Calculated properties

| crystal | symmetry | system | functional | remark | result | measured |
|---|---|---|---|---|---|---|
| As5 Ga2 In4 P1 | Pmm2 | arsenic-site germanium (site 3 of 5), 1 of 10 replaced | HSE06 | - | calculated widest gap near the Fermi level 0.289 eV; calculated gap between filled and empty levels 0.000 eV | - |
| Cr1 S3 Sb1 | Pnma | sulfur-site phosphorus (next to 2 Cr and 1 Sb), 1 of 24 replaced | LDA | - | calculated widest gap near the Fermi level 0.443 eV; calculated gap between filled and empty levels 0.000 eV | undoped Cr1 S3 Sb1 (Pnma): band gap 0.9 eV (resistivity against temperature) |
| S1 Se2 Zn3 | Cm | - | N12 | - | calculated widest gap near the Fermi level 1.571 eV; calculated gap between filled and empty levels 1.571 eV | - |
| Ga1 O4 V1 | Cmcm | vanadium-site titanium, 1 of 6 replaced | r²SCAN | - | calculated widest gap near the Fermi level 3.327 eV; calculated gap between filled and empty levels 0.000 eV | - |
| α-BiI | C2/m | bismuth-site tin (site 2 of 4), 6.25% Sn doping | HSE06+D3(BJ) | - | calculated widest gap near the Fermi level 0.418 eV; calculated gap between filled and empty levels 0.418 eV; net spin moment of the cell 1 μB; largest spin moment on one atom 0.256 μB | BiI (C2/m): band gap 0.17 eV (roughly, a direct gap, at 80 K, by angle-resolved photoemission, on a single crystal) |
| orthorhombic CuGeO₃ | - | oxygen-site hydrogen (3-fold site), 1 of 18 replaced | LC-ωPBE | not the ground state; doubtful | calculated widest gap near the Fermi level 5.524 eV | undoped CuGeO3 (orthorhombic chain germanate, Pmma): band gap 3.5 eV (optical absorption) |
| La3YO6 | R-3 | Ti substituting for Y (site 1 of 2), 1 in 4 | r2SCAN0 | doubtful: the run may have ended in a false, metastable or unconverged electronic or spin state | calculated widest gap near the Fermi level 4.854 eV; calculated gap between filled and empty levels 0.000 eV | - |
| CdHg2S2Se | Cmc21 | P substituting for S, 1 in 12 | r²SCAN | - | calculated widest gap near the Fermi level 0.254 eV; calculated gap between filled and empty levels 0.000 eV | - |
| Hf1 I3 | P3̄1m | - | HSE06+D3(BJ) | - | calculated widest gap near the Fermi level 0.727 eV; calculated gap between filled and empty levels 0.000 eV | - |
| LaCoC2 | Cc | - | HSE06 | - | calculated widest gap near the Fermi level 0.362 eV; calculated gap between filled and empty levels 0.362 eV | - |
| HfCrFeAl | F-43m | - | r2SCANh | doubtful | calculated widest gap near the Fermi level 1.372 eV; calculated gap between filled and empty levels 1.372 eV; largest spin moment on one atom 3.745 μB | - |
| hexagonal perovskite Ba₅Ta₄O₁₅ | - | - | SCAN | - | calculated widest gap near the Fermi level 3.596 eV; calculated gap between filled and empty levels 3.596 eV | band gap 3.9 eV (layered perovskite type, powder) |
| Br2 Hf1 S2 | - | sulfur-site tellurium (site 2 of 2) in a sheet, 1 of 12 replaced | LAK | - | calculated widest gap near the Fermi level 1.995 eV; calculated gap between filled and empty levels 1.995 eV | - |
| BaTiO3 | C2221 | Ni substituting for Ti (site 1 of 2), 1 in 6 | r²SCAN | - | calculated widest gap near the Fermi level 1.217 eV; calculated gap between filled and empty levels 1.217 eV | undoped BaTiO3 (P4mm): band gap 3.05 eV (ceramic, 298 K) |
| Na3Cu2SbO6 | C2/m | Ag substituting for Cu, 1 in 6 | HSE06 | not the ground state | calculated widest gap near the Fermi level 2.195 eV; calculated gap between filled and empty levels 2.195 eV; net spin moment of the cell 4 μB; largest spin moment on one atom 0.746 μB | - |
| ordered Ga₂Se₁.₅Te₁.₅ | Cm | neutral selenium antisite on the tellurium site (site 2 of 3), supercell size: 30 atoms | MS1 | - | calculated widest gap near the Fermi level 1.086 eV; calculated gap between filled and empty levels 1.086 eV | - |
| Ag2 Be1 Se4 Si1 | I4̄ | selenium-site sulfur, 1 of 16 replaced | HSE06 | - | calculated widest gap near the Fermi level 2.504 eV; calculated gap between filled and empty levels 2.504 eV | - |
| ordered Cd₀.₅Hg₀.₅Te | P3₁21 | mercury-site indium, 1 of 9 replaced | HSE06 | - | calculated widest gap near the Fermi level 0.941 eV; calculated gap between filled and empty levels 0.000 eV | - |
| Pb3Cd2S5 | C2/m | neutral S vacancy (site 3 of 3), 30-atom cell | TPSSh | - | calculated widest gap near the Fermi level 0.860 eV; calculated gap between filled and empty levels 0.860 eV | - |
| Al1 Ca1 Ga1 S4 | Cmcm | neutral missing aluminum atom, supercell size: 56 atoms | PBEsol | - | calculated widest gap near the Fermi level 0.500 eV; calculated gap between filled and empty levels 0.129 eV | - |
| C1 Ge3 Si4 | I4̄2m | - | r²SCAN | - | calculated widest gap near the Fermi level 0.462 eV; calculated gap between filled and empty levels 0.462 eV | - |
| BeCu2SiS4 | I-42m | - | PBEsol | - | calculated widest gap near the Fermi level 1.440 eV; calculated gap between filled and empty levels 1.440 eV | - |
| Cd1 Te1 | - | cadmium-site germanium, 1 of 16 replaced | HSE06 | - | calculated widest gap near the Fermi level 1.299 eV; calculated gap between filled and empty levels 1.299 eV | undoped Cd1 Te1 (F-43m): band gap 1.49 eV (300 K) |
| antifluorite Li₂O | - | oxygen-site phosphorus, 1 of 16 replaced | r2SCAN+D3(BJ) | - | calculated widest gap near the Fermi level 3.723 eV; calculated gap between filled and empty levels 0.000 eV | undoped Li2O (Fm-3m): band gap 8.0 eV |